As measured, CuSbS2 (orthorhombic chalcostibite, Pnma) has a highest zone-centre phonon of 332 cm⁻¹ (film, Raman spectroscopy). Calculations on chalcostibite CuSbS2 (space group Pnma) (-2.4% uniaxial strain along [010]) with MACE-MPA-0 (machine-learned potential) (remark: without LO-TO splitting) yield a highest zone-center phonon of 304 cm-1. With LDA, we obtain for AgCdCl3 (space group P-31m) a formation energy of -0.9 eV/atom.